crystal & space group & case & method & remark & electron affinity [eV] & observed \\
\hline
altaite (PbTe) & - & (110) face, 18.6 Å thick layer & r2SCAN & - & 3.90 & PbTe (Fm-3m): electron affinity = 4.6 eV (photoemission) \\
B1 SrTe & - & (110) face, 7.1 Å thick layer & WC & - & 2.32 & SrTe (Fm-3m): electron affinity = 2.4 eV (temperature dependence of conductivity and thermionic emission) \\
MgSbS$_3$ & - & free-standing 2D crystal & r2SCAN & - & 4.85 & - \\
ZnCdCl$_4$ & C2/m, no. 12 & free-standing 2D crystal, number of layers: 3 & PBE+D3(BJ) & - & 3.96 & - \\
Pb$_3$SSe$_2$ & Immm, no. 71 & (001) face, 12.8 Å thick layer & HSE06 & - & 3.55 & - \\
BiSbTe$_3$ & R3m, no. 160 & free-standing 2D crystal, number of layers: 2 & PBE+D3 & doubtful & 4.45 & - \\
zincblende BN & - & (110) face, 3.8 Å thick layer & PW91 & - & 5.76 & BN (cubic, F-43m): electron affinity = -0.3 eV \\
AlScN$_2$ & P3m1, no. 156 & (11$\bar{2}$0) face, 10.0 Å thick layer & HSE06 & - & 1.74 & - \\
Cs5ClBr4 & I4/m & (100) surface, 22.6 Å film & PBE & - & 0.82 & - \\
Ga$_4$P$_2$AsSb & R3m, no. 160 & (11$\bar{2}$0) face, 10.0 Å thick layer & PBEsol & - & 4.30 & - \\
ilmenite-type NbLiO$_3$ & R$\bar{3}$, no. 148 & (10$\bar{1}$1) face, 17.3 Å thick layer & PBE & - & 3.68 & NbLiO3 (R3c): electron affinity = 1.5 eV \\
ZrTiO4 & I-4m2 & (100) surface, 3.9 Å film & PBEsol & - & 3.68 & - \\